First-principles data

Q: What does DFT-r2SCAN give for tetragonal HfZrGe2O8 (I-4m2, #119)?
A: The average volume per atom is 11.7 Å3/atom.

Task: estimate the optB88-vdW result for hexagonal ordered Sn0.5Si0.5O2 (P6_3, #173).
Answer: average volume per atom 19.0 Å3/atom

Task: estimate the DFT-PBEsol result for monoclinic KNaCu2TeSe (C2/m, #12).
Answer: average volume per atom 23.6 Å3/atom

Q: What does DFT-r2SCAN give for tetragonal BaLaCuO4 (I4mm, #107) (biaxial ε_∥ = +2%, (001) plane)?
A: The average volume per atom is 14.2 Å3/atom.

Task: estimate the HSEsol result for trigonal In2Al4Sb3As3 (P3m1, #156).
Answer: average volume per atom 27.1 Å3/atom

Task: estimate the DFT-HSE06 result for monoclinic Rb2CsKAg4S4 (C2/m, #12).
Answer: average volume per atom 27.8 Å3/atom

Task: estimate the DFT-PBEsol result for rhombohedral Ga4AlBN6 (R3, #146) (uniaxial strain ε = +1% along [0001]).
Answer: average volume per atom 10.2 Å3/atom

Q: What does r²SCAN-L give for trigonal GaAl2BAs4 (P3m1, #156)?
A: The average volume per atom is 20.7 Å3/atom.

Q: What does MS-PBEl give for Heusler GdCu2In?
A: The average volume per atom is 18.2 Å3/atom.
Experimentally, GdCu2In (Fm-3m) has a volume of 18.31 Å³/atom (diffraction).

Task: estimate the optPBE-vdW result for rhombohedral LaLuO3 (R-3, #148).
Answer: average volume per atom 15.9 Å3/atom

Task: estimate the DFT-PBEsol result for tetragonal Rb2ZnSiTe4 (I-42m, #121).
Answer: average volume per atom 32.5 Å3/atom

Q: What does r²SCAN+D3(BJ) give for orthorhombic Ga3AlP2As2 (Pmm2, #25) (at a pressure of 0.5 GPa)?
A: The average volume per atom is 21.1 Å3/atom.

Task: estimate the AM05 result for rhombohedral Ba2MgB2O6 (R-3m, #166).
Answer: average volume per atom 12.4 Å3/atom
As measured, it has a volume of 12.38 Å³/atom (diffraction).

Task: estimate the PET-OMat-S (machine-learned potential) result for tetragonal RhRu2Al3 (P4/mmm, #123).
Answer: average volume per atom 13.5 Å3/atom

Q: What does DFT-r2SCAN give for CdPbS2 (R3m)?
A: The average volume per atom is 29.8 Å3/atom.

Q: What does CHGNet 0.3.0 (machine-learned potential) give for orthorhombic In4S4TeSe (Imm2, #44)?
A: The average volume per atom is 32.6 Å3/atom.

Task: estimate the DFT (LDA) result for V2Mn (I4/mmm) (-0.5% biaxial strain in the (110) plane).
Answer: average volume per atom 11.6 Å3/atom

Task: estimate the DFT-r2SCAN result for BaCuBSe3 (C2/m) (at 6 GPa).
Answer: average volume per atom 21.5 Å3/atom

Task: estimate the DFT-r2SCAN result for rhombohedral Be2CdZn2Se5 (R3m, #160).
Answer: average volume per atom 21.6 Å3/atom

Task: estimate the r²SCAN+D3(BJ) result for rhombohedral In2Ga2S3Se (R3m, #160).
Answer: average volume per atom 24.7 Å3/atom

Task: estimate the DFT-PBEsol result for orthorhombic SiC (Imm2, #44) (at a pressure of 15 GPa).
Answer: average volume per atom 10.2 Å3/atom
Experimentally, SiC (R3m) at ambient pressure has a volume of 10.36 Å³/atom (diffraction).

Q: What does HSE12s give for orthorhombic GaAl3N3P (Amm2, #38) (at a pressure of 1.5 GPa)?
A: The average volume per atom is 12.5 Å3/atom.

Task: estimate the DFT-r2SCAN result for orthorhombic ordered V3Mo0.5W1.5 (Amm2, #38).
Answer: average volume per atom 14.2 Å3/atom

Q: What does DFT (LDA) give for tetragonal CaS2 (I4/mcm, #140)?
A: The average volume per atom is 19.5 Å3/atom.